DFT-HSE06 run on α-cristobalite SiO2 (P41212), (001) surface, 8.9 Å film finished: calculated minimum direct band gap = 5.258 eV [expt.: bulk SiO2 (P42/mnm): optical gap = 8.75 eV (single crystal, 290 K, optical absorption threshold)]
DFT-PBE run on tetragonal ZrSeF2 (No. 123), substitutional Sb on the Zr site (SbZr), 1 in 8 (remark: doubtful) finished: M_tot per cell = 0.106 μ_B, maximum site-projected spin moment = 0.023 μ_B